We ran PBE on the (0001) surface of Sr3CrN3 (space group P63/m) (7.9 Å film) (remark: doubtful) and found that its work function Φ is 2.63 eV.
We ran PBEsol on the (11-20) surface plane of Al<sub>2</sub>PAs (space group R3m, rhombohedral) (film 9.9 angstroms in thickness) and found that its CBM depth below vacuum is 4.73 eV.
When the Ni-Pd compound NiPd (space group R-3m, rhombohedral) is calculated with PBE, the magnetic moment is 0.51 μB per atom.
When the (001) surface plane of Ag (film 10.1 angstroms in thickness) is calculated with SCC-DFTB (tight binding), the D(E) averaged from about 0.2 eV below to about 0.2 eV above E<sub>F</sub> is 0.318 states/eV per atom.
When Rb<sub>4</sub>MoSeS<sub>3</sub> (space group R3m, rhombohedral) is calculated with PET-OMat-S (machine-learned potential), the ΔH<sub>f</sub> is -0.87 eV/atom.
We ran PBEsol on a neutral copper monovacancy (V<sub>Cu</sub>) (6-fold site) in CaCu5-type LaCu<sub>5</sub> (space group P6/mmm, hexagonal) (calculated in a cell of 36 atoms) and found that its D(E) averaged from about 0.4 eV below to about 0.4 eV above E<sub>F</sub> is 0.624 states/eV per atom.
When the (110) surface plane of hafnium niobium carbide HfNbC<sub>2</sub> (space group P4/mmm, tetragonal) (film 6.8 angstroms in thickness) is calculated with LDA, the work function Φ is 3.69 eV.
We ran LDA on the cadmium indium gallium sulfide Cd<sub>2</sub>In<sub>3</sub>GaS<sub>8</sub> (space group C2, monoclinic) (remark: doubtful: it includes the strain energy of another functional's geometry) and found that its CdIn<sub>2</sub>S<sub>4</sub>–CdGa<sub>2</sub>S<sub>4</sub> mixing energy (Ama2 endmembers as reference) is 1.931 meV atom⁻¹.
When HfTiSi<sub>8</sub>C<sub>10</sub> (space group Cm, monoclinic) is calculated with PBEsol (remark: doubtful: it includes the strain energy of another functional's geometry), the TiSi<sub>4</sub>C<sub>5</sub>–HfSi<sub>4</sub>C<sub>5</sub> mixing energy (Imm2 endmembers as reference) is 0.459 meV atom⁻¹.
We ran HSE03 on a bismuth-for-titanium substitution (Bi<sub>Ti</sub>) (site 2 of 2) in hafnium tungsten titanium oxide HfWTi<sub>2</sub>O<sub>8</sub> (space group Cmm2, orthorhombic) (1/4 substitution) and found that its net spin magnetization integrated over the cell is 3 μ_B and its maximum local spin moment is 0.562 μ_B.
We ran PBE+D3(BJ) on the (111) surface plane of cubic Rb<sub>2</sub>Se (film 13.8 angstroms in thickness) and found that its valence band maximum below the vacuum level is 2.95 eV.
When a neutral Li-on-Mg antisite (14-fold site) in Mg3Li2Au (space group P-3m1) (36-atom cell) is calculated with PBEsol, the average outward displacement of the defect's nearest neighbors is -0.029 angstrom and the greatest distance moved by any host atom is 0.134 angstrom.
We ran PBE on the gallium lanthanum yttrium oxide Ga<sub>2</sub>LaYO<sub>6</sub> (space group R32, rhombohedral) and found that its mean electronic dielectric constant ε<sub>∞</sub> is 4.836, its n<sub>avg</sub> (long-wavelength limit, mean over directions) is 2.199 and its birefringence (n<sub>e</sub> − n<sub>o</sub>) is -0.073.
When a nanosheet of platinum telluride PtTe<sub>2</sub> is calculated with PBEsol, the CBM depth below vacuum is 4.10 eV.
We ran PBE+D3(BJ) on Hf<sub>2</sub>SeS<sub>3</sub> (space group Cm, monoclinic) and found that its cell volume per atom is 22.3 A^3/atom.
When a neutral copper interstitial (Cu<sub>i</sub>) in strontium copper phosphide SrCuP (space group P6<sub>3</sub>/mmc, hexagonal) (vs. pure elements, 24 atoms/cell) is calculated with PBEsol, the ΔE<sub>f</sub> is 2.52 eV.
When the cesium potassium magnesium fluoride CsKMg<sub>2</sub>F<sub>6</sub> (space group Fm-3m, cubic) is calculated with PBE+D3, the reciprocal of the direction-averaged inverse hole effective mass is 1.254 m_0.
We ran PBE on cubic LaAlO<sub>3</sub> and found that its a-axis length is 3.812 angstrom, its volumetric mass density is 6.409 g/cm³, its avg. NN distance r<sub>NN</sub> is 2.064 angstrom and its mean interatomic distance between lanthanum and its 12 nearest neighbouring atoms is 2.696 angstrom. In experiments on it, a = 3.79 Å (E2_1 (perovskite type)). In experiments on LaAlO3 (rhombohedral perovskite, R-3c), the density is 6.51 g/cm³.
We ran MACE-MPA-0 (machine-learned potential) on the (001) surface plane of rutile HfO<sub>2</sub> (film 6.4 angstroms in thickness) and found that its specific surface energy is 1.52 J m⁻².
We ran PBEsol on a neutral Ta vacancy in TaWMo2N4 (space group P3m1) (32-atom cell) and found that its D(E) averaged from about 0.4 eV below to about 0.4 eV above E<sub>F</sub> is 0.338 states/eV per atom.
We ran PBE+D3(BJ) on a germanium-for-phosphorus substitution (Ge<sub>P</sub>) in BPS<sub>4</sub> (space group I222, orthorhombic) (doped with 16.7% germanium) and found that its calculated largest gap near E<sub>F</sub> is 1.698 eV and its calculated electronic gap between occupied and empty levels is 0.000 eV. Measurements on undoped BPS4 (alloy, Ibam) find a band gap of 3.3 eV (UV-vis-NIR spectroscopy).
When a mercury-for-gallium substitution (Hg<sub>Ga</sub>) (site 2 of 4) in Ga<sub>4</sub>Al<sub>2</sub>As<sub>5</sub>N (space group Pm, monoclinic) (1/8 substitution) is calculated with r²SCAN, the calculated electronic gap between occupied and empty levels is 0.000 eV.
We ran rev-vdW-DF2 on a nanosheet of orthorhombic SnSe (space group Pnma, orthorhombic) (3-layer stack) (remark: doubtful) and found that its energy of cleavage is 0.47 J m⁻².
We ran r2SCAN+rVV10 on the (110) surface plane of NaCl-type RbH (film 6.3 angstroms in thickness) and found that its CBM depth below vacuum is 0.74 eV.